Simulation summary

rev-vdW-DF2 predicts that YbAgGe [P-62m] has a formation energy of -0.53 eV/atom.
optB88-vdW gives chalcopyrite copper indium telluride an elastic constant C33 of 58.8 GPa, an elastic constant C44 of 25.3 GPa and an elastic constant C66 of 25.7 GPa.
PBE0 predicts that half-Heusler BiLaPd has a K0 of 77 GPa.
revTPSS gives Fe₄O₅ [Cmcm, no. 63] a lattice parameter a of 2.818 Å, a lattice constant b of 9.894 Å and a c-axis lattice parameter of 12.544 Å. As measured, it has a = 2.896, b = 9.822, c = 12.581 Å (diffraction, on the paper's own axes).